[HSE06] MoB2 (Pmmn): volume = 9 Å³ per atom [experimental value: MoB2 (P6/mmm): volume = 8.27 Å³/atom (diffraction)]
[PBEsol+SOC] Fe3SnAl2 (No. 123): calculated band gap = 0.0 eV
[PBEsol] CdSn4Te5 (I4): lattice constant a = 9.842 Å, lattice constant c = 6.236 Å, density = 6.737 g/cm³, mean distance to the nearest neighbour = 3.067 Å
[HISS] NaAgAl2S4 (No. 82), +2% isotropic strain within the (001) plane (remark: without LO-TO splitting): highest zone-center phonon frequency = 458 cm⁻¹